First-principles data

orthorhombic CaTaO₂N (Pmc2₁) / GGA-PBEsol / volume: 12.1 Å³/atom
cubic LaRu₄P₁₂ (Im3̄) / vdW-DF3-opt2 / volume: 15.6 Å³/atom
monoclinic Li₂ZnSnSe₄ (Pc) / HSE06 / volume: 25.0 Å³/atom; vs experimental value: volume 24.45 Å³/atom (296 K, diffraction)
PtHg2 (P4/mmm) / rev-vdW-DF2 / volume: 22.5 Å³/atom; vs experimental value: volume 21.33 Å³/atom (diffraction)
rhombohedral NaInSe₂ (R3̄m) / HSE06 / volume: 24.1 Å³/atom; vs experimental value: volume 23.79 Å³/atom (diffraction)
HoRh2 (Fd-3m) / optB88-vdW / volume: 17.6 Å³/atom; vs experimental value: volume 17.06 Å³/atom (diffraction)
triclinic K₂B₄O₇ (P1̄) / MS2 / volume: 11.9 Å³/atom; vs experimental value: volume 11.92 Å³/atom (diffraction)
laurite (RuS₂) / r²SCAN+rVV10 / volume: 14.8 Å³/atom; vs experimental value: volume 14.72 Å³/atom (diffraction)
cubic Co₂FeGa (Fm3̄m) / BLYP / volume: 12.2 Å³/atom; vs experimental value: volume 11.80 Å³/atom (diffraction)
tetragonal YAg₂ (I4/mmm) / B3LYP / volume: 22.5 Å³/atom
α-MnS / vdW-DF3-opt2 / volume: 16.4 Å³/atom; vs experimental value: volume 17.82 Å³/atom (diffraction)
orthorhombic As₂O₅ / r²SCAN0 / volume: 11.9 Å³/atom; vs experimental value: volume 12.07 Å³/atom (diffraction)
LiNO3 (R-3c) / AM05 / volume: 9.9 Å³/atom
Ni2P (P-62m) / r²SCAN / volume: 10.9 Å³/atom; vs experimental value: volume 11.17 Å³/atom (diffraction)
delafossite CoPdO₂ (R3̄m) / PBEsol, at 300 K with vibrations, on the crystal relaxed again in that / volume: 10.2 Å³/atom
spodumene (LiAlSi₂O₆) / PBE0 / volume: 9.8 Å³/atom; vs experimental value: volume 9.76 Å³/atom (298 K, diffraction)